{"compound": "FrCsAgGaCl₆", "space_group": "#216", "method": "N12-SX", "calculated minimum direct band gap [eV]": 2.187}
{"compound": "K₃As (potassium arsenide)", "space_group": "#194", "method": "GW (G0W0 from PBE)", "calculated minimum direct band gap [eV]": 0.503}
{"compound": "MgCdPbZnSe4", "space_group": "I-4", "system": "+2% uniaxial strain along [110], other dimensions held", "method": "DFT (r2SCAN)", "calculated minimum direct band gap [eV]": 2.404}
{"compound": "Sn₂GeSiO₈", "space_group": "#12", "method": "HSE12s", "calculated minimum direct band gap [eV]": 3.868}
{"compound": "Al₂Tl₂OSe₃", "space_group": "#156", "method": "hybrid DFT (HSE06)", "calculated minimum direct band gap [eV]": 1.347, "harmonic average of the effective mass of holes over crystal directions [m₀]": 0.590}
{"compound": "B2ClBr5", "space_group": "Pm", "method": "HSE06+D3", "calculated minimum direct band gap [eV]": 5.354}
{"compound": "Sc₄Ga₃N₇", "space_group": "#166", "method": "DD-PBE0+SOC", "calculated minimum direct band gap [eV]": 1.606}
{"compound": "MgTl₂SiTe₄", "space_group": "#121", "system": "+1.5% [100] uniaxial strain", "method": "hybrid DFT (HSE06)", "calculated minimum direct band gap [eV]": 1.178, "E_strained − E_unstrained [meV per atom]": 0.536, "uniaxial stress (tension positive) [GPa]": 0.346}
{"compound": "ZnGa2STe2Se", "space_group": "P1", "system": "+1.6% biaxial strain in the (100) plane", "method": "r2SCAN0", "calculated minimum direct band gap [eV]": 2.643}
{"compound": "Cu₂InGaTe₄", "space_group": "#82", "method": "hybrid DFT (HSE06)", "calculated minimum direct band gap [eV]": 1.153, "experiment": "Cu2InGaTe4 (alloy, I-42d): band gap 1.27 eV (film, optical absorption)"}
{"compound": "CsBrF₂", "space_group": "#166", "system": "(0001) in-plane biaxial strain of -1.5%", "method": "MS0", "calculated minimum direct band gap [eV]": 3.944}
{"compound": "InGaSe₂", "space_group": "#160", "method": "RS-DDH+SOC", "calculated minimum direct band gap [eV]": 1.355}
{"compound": "rhombohedral potassium niobate", "space_group": "#160", "method": "v2-sregTM", "calculated minimum direct band gap [eV]": 3.356}
{"compound": "BaAg₂SnS₂Te₂", "space_group": "#5", "method": "DFT (r2SCAN)", "calculated minimum direct band gap [eV]": 0.856}
{"compound": "PbCdS₂", "space_group": "#156", "system": "in the PbCdSe₂ lattice", "method": "mTASK", "calculated minimum direct band gap [eV]": 2.822}
{"compound": "Zn4TaNbN6", "space_group": "C2", "method": "DFT (PBEsol)", "calculated minimum direct band gap [eV]": 1.881}
{"compound": "Ca₂AuAs", "space_group": "#225", "method": "B3LYP", "calculated minimum direct band gap [eV]": 0.967}
{"compound": "Mg₄SnSe₂Te₃", "space_group": "#160", "system": "(0001) in-plane biaxial strain of +2%", "method": "hybrid DFT (HSE06)", "calculated minimum direct band gap [eV]": 1.397}
{"compound": "GaAl₂PAs₂", "space_group": "#119", "system": "biaxially strained by +3.6% in the (001) plane, cell otherwise fixed", "method": "DFT (r2SCAN)", "calculated minimum direct band gap [eV]": 1.453}
{"compound": "stannite-type Cu₂CdSiTe₄", "method": "GW (G0W0 from HSE06)", "calculated minimum direct band gap [eV]": 1.279}
{"compound": "Ge₂Si", "space_group": "#164", "system": "biaxially strained by +1.5% in the (0001) plane, cell otherwise fixed", "method": "r2SCANh", "calculated minimum direct band gap [eV]": 0.965}
{"compound": "Tl₃NbO₄", "space_group": "#44", "system": "at 4 GPa", "method": "RS-DDH", "calculated minimum direct band gap [eV]": 3.647}
{"compound": "KRhS₂", "space_group": "#166", "method": "BLYP", "calculated minimum direct band gap [eV]": 1.259}
{"compound": "K3Sr3P2Sb", "space_group": "P-62m", "method": "GW (G0W0 from HSE06)", "calculated minimum direct band gap [eV]": 1.272}